First-principles data

## rhombohedral WS2
HSE06+D3(BJ) results
atomic volume: 16.7 Å^3/atom
expt.: volume = 17.74 Å³/atom (diffraction)

## AlInBP3 in Pmn21
optPBE-vdW results
atomic volume: 19.2 Å^3/atom

## Cd2Ba2As2O in I4/mmm
r2SCAN results
atomic volume: 25.8 Å^3/atom

## Sc2CuO in R3m
SevenNet-l3i5 (machine-learned potential) results
remark: doubtful: it relaxed to a cell whose proportions differ from the given one's by over 8%
atomic volume: 15.7 Å^3/atom